DFT results

formula & symmetry & system & method & remark & result & experimental value \\
\hline
HfCl2 & P63/mmc & temperature: 300 & r2SCAN+rVV10 & - & r2SCAN BTE lattice thermal conductivity along c at 300 K 1.17 W m⁻¹ K⁻¹; gain in phonon thermal conductivity at 300 K on removing isotope scattering (r2SCAN with a dispersion correction) 9.7 % & - \\
Pr2TaNbO8 & C2 & - & DFT-HSE06 & 4f levels left out & calculated E$_{gap}$ 5.4 eV & - \\
AlCu$_{3}$ (001) & No. 59 & - & DFT-r2SCAN & - & surface energy σ 1.4 J m-2 & - \\
RaNbO3 & P63/mmc & - & DFT-HSE06 & - & calculated E$_{gap}$ 1.1 eV & - \\
yttrium titanium tantalum oxide (111) & No. 10 & - & DFT-r2SCAN & - & surface energy σ 0.9 J m-2 & - \\
Bi$_{2}$Mo$_{3}$ (001) & No. 139 & - & DFT-r2SCAN & - & vacuum work function 3.8 eV & - \\
Sn$_{4}$ZnNa$_{2}$Ge (102) & No. 122 & - & DFT-r2SCAN & may be polar & surface energy σ 0.6 J m-2 & - \\
Nb$_{2}$LaSrO$_{3}$N$_{3}$ (010) & No. 6 & - & DFT-r2SCAN & - & valence band maximum below the vacuum level 3.6 eV & - \\
NiGe$_{3}$P$_{4}$ & No. 121 & - & DFT-r2SCAN & - & formation energy -0.2 eV/atom & - \\
barium fluorogermanate (11$\bar{2}$0) & No. 166 & - & r2SCAN+rVV10 & - & valence band maximum below the vacuum level 9.4 eV & - \\
wurtzite GeSi & - & temperature: 300 & self-consistent phonons (a learned potential corrected by r2SCAN, on DFT's structure as the potential relaxed it when warm) & - & static frequency of the softest supercell mode at 300 K from SCPH with an r2SCAN-corrected MLIP 41 1/cm; lowest cell-doubling ω$_{static}$ (SCPH, 300 K, r2SCAN-corrected MLP) 68 1/cm; static frequency of the lowest-lying zone-centre optic mode at 300 K by SCPH with an interatomic potential corrected to the r2SCAN level 77 1/cm; anharmonicity score σ^A at 300 K from SCPH using an r2SCAN-corrected MLIP 0.15; V(300 K) from SCPH with an ML potential corrected to r²SCAN 21.43 Å^3/atom; SCPH phonon free energy at 300 K using a machine-learned potential corrected to r2SCAN 12.1 meV per atom & - \\
CsFeO4 & Pnma & - & r2SCAN+U & - & maximum local moment m$_{max}$ 0.78 μB; saturation magnetization 0.10 T; energy of the lowest non-ferromagnetic order relative to the ferromagnetic state 2 meV per magnetic atom & - \\
AlMgBi$_{2}$La$_{2}$Sr$_{5}$O$_{9}$ & No. 65 & - & DFT-r2SCAN & - & formation energy -2.8 eV/atom & - \\
MgSb & No. 61 & - & r2SCAN+rVV10 & - & net magnetization 0.0 μB/atom & - \\
AlNa$_{2}$K$_{3}$Ge$_{2}$S$_{8}$ & No. 1 & - & DFT-r2SCAN & - & B$_{0}$ 18 GPa & - \\
BiRbCsSb & No. 19 & - & r2SCAN+rVV10 & - & D$_{calc}$ 5.03 g/cm3; energy relative to the most stable decomposition products 13 meV per atom; cohesive energy 2.28 eV/atom & - \\
CaAl$_{3}$NO$_{2}$F$_{12}$ & No. 166 & - & r2SCAN+rVV10 & - & D$_{calc}$ 2.45 g/cm3; energy relative to the most stable decomposition products 32 meV per atom; cohesive energy 5.05 eV/atom & - \\
Pa$_{2}$ThTe$_{2}$ (107) & No. 139 & - & r2SCAN+rVV10 & - & surface energy σ 1.0 J m-2 & - \\
Al$_{2}$SiSe & No. 122 & - & Boltzmann equation in r2SCAN & - & r2SCAN Boltzmann-transport lattice thermal conductivity anisotropy (highest/lowest direction) at 300 K 1.06; lattice thermal conductivity along the least conductive direction at 300 K (BTE, r2SCAN) 17.46 W m⁻¹ K⁻¹; r2SCAN average phonon linewidth-to-frequency ratio at 300 K 0.8 %; lattice thermal conductivity (κ$_{xx}$ + κ$_{yy}$ + κ$_{zz}$)/3 at 300 K (r2SCAN, BTE) 18.15 W m⁻¹ K⁻¹ & - \\
Sn$_{3}$Co$_{4}$YSb$_{9}$ & No. 8 & - & r2SCAN+rVV10 & - & net magnetization 0.0 μB/atom & - \\
bismuthinite (Bi2S3) & Pnma & - & r2SCAN+rVV10 & - & modulus of rigidity 19 GPa; elastic modulus (E) 49 GPa & Young's modulus 41.5 GPa \\
CuZrHf (103) & No. 129 & - & DFT-r2SCAN & - & vacuum work function 4.0 eV & - \\
tungstic oxide & No. 57 & - & Boltzmann equation in r2SCAN & - & off-diagonal fraction κ$_{OD}$/κ$_{L}$ at 300 K (BTE, r2SCAN) 12.00 %; r2SCAN Boltzmann-transport lattice thermal conductivity anisotropy (highest/lowest direction) at 300 K 1.68; lattice thermal conductivity along the least conductive direction at 300 K (BTE, r2SCAN) 5.41 W m⁻¹ K⁻¹; mean ratio of phonon line width to phonon frequency at 300 K (DFT-BTE, r2SCAN) 1.80 %; lattice thermal conductivity (κ$_{xx}$ + κ$_{yy}$ + κ$_{zz}$)/3 at 300 K (r2SCAN, BTE) 6.99 W m⁻¹ K⁻¹ & - \\
RuTiTe & No. 216 & temperature: 300, bands: hse06, carriers: holes, doping: 19 & strained cells' stresses (r2SCAN) & - & longitudinal (P-wave) modulus fed into AMSET 238 GPa & - \\
Ra4Ba2Hf5TiO18 & Amm2 & - & DD-r2SCANH with spin-orbit coupling & - & difference between the lowest direct and fundamental band gaps (E$_{dir}$ − E$_{g}$) in DD-r2SCANH 0.03 eV & - \\
Tl4WO5 & P1 & no spin & r2SCAN+rVV10 & - & calculated E$_{gap}$ 2.4 eV & - \\
Na4HgP2 & R-3m & (10-11) surface & r2SCAN+rVV10 & - & surface energy σ 0.4 J m-2 & - \\
Ba$_{2}$SiO$_{3}$CN$_{2}$ & No. 167 & without spin polarization & PBE0 & - & calculated minimum direct energy gap 5.43 eV; D$_{calc}$ 3.88 g/cm3 & - \\
Sn$_{2}$Pt$_{3}$S$_{2}$ & No. 166 & - & DFT-r2SCAN & - & net magnetization 0.0 μB/atom & - \\
CaP3NOF18 & P1 & - & r2SCAN+rVV10 & - & mean atomic volume 13 Å^3/atom & - \\
Y$_{5}$LaCa$_{2}$Te$_{8}$ & No. 123 & - & r2SCAN+rVV10 & - & minimum plasma frequency over all directions 4.18 eV; maximum plasma frequency over all directions 4.68 eV; a-axis plasma frequency 4.68 eV; ω$_{p}$ (E ∥ b) 4.68 eV; plasma frequency for light polarized along c 4.18 eV; square root of the Fermi-surface average of v_F² 6.92 10⁵ m/s & - \\
Sc$_{4}$Ga$_{4}$Ti$_{7}$GeNb$_{4}$Sb$_{4}$O$_{48}$ (110) & No. 8 & - & DFT-r2SCAN & - & surface energy σ 1.1 J m-2 & - \\